First-principles data

- ScPd2Zn2 in P-3m1, #164: revTPSS density of states within about 0.2 eV of the Fermi level 0.498 states/eV per atom
- InGaBP3 in P6_3mc, #186, -3% biaxial strain parallel to (0001): DFT (PBEsol) energy relative to the unstrained cell 18.16 meV/atom, mean in-plane stress, positive in tension -5.346 GPa
- K2AuCl4 in P4/mmm, #123: r2SCAN+SOC formation energy -1.46 eV per atom
- BaCaTiSnO6 in F-43m, #216: DFT (PBEsol) volume 12.7 Å³ per atom
- VWS2Te2 in P3m1: rVV10 bulk modulus 46 GPa
- CaBiS2Br in C2/m, #12, +2% biaxial strain parallel to (010): GW (G₀W₀@PBE) computed band gap 3.08 eV
- WRu2Ni in P4/mmm, +1% uniaxial strain along [001]: hybrid DFT (HSE06) lowest optical phonon at the zone centre (negative if imaginary) 100.3 cm⁻¹
- Ni2SnPbO6 in R3, #146: MACE-MPA-0 (machine-learned potential) bulk modulus 165 GPa
- Ba2CaSrNb2O9 in P-3m1, #164: r2SCAN+D3(BJ) formation energy -3.15 eV per atom
- Mg6NbV2Pb3 in C2/m, #12: r2SCAN+rVV10 volume 20.4 Å³ per atom
- ordered In0.2Al0.8N in R-3m, #166, pressurized to 4 GPa: DFT (PBEsol) computed smallest direct gap 3.343 eV; vs experiment: In0.2Al0.8N (alloy, P63mc): band gap 4.24 eV (film, along c, 300 K, spectroscopic ellipsometry)
- NbV2Mo3 in C2/m, #12: WC density of states within about 0.2 eV of the Fermi level 0.777 states/eV per atom
- Cd2Si2PSbAs2 in C2, #5: DFT (r2SCAN) volume 24.7 Å³ per atom
- InGa2Al3Sb6 in Pmm2: PET-OMAD-S (machine-learned potential) formation energy -0.11 eV per atom
- WMoPtAl9 in P312, #149: MACE-MPA-0 (machine-learned potential) formation energy -0.29 eV per atom
- ScCu2GaO4 in P-3m1, #164: PET-OMat-S (machine-learned potential) volume 12.3 Å³ per atom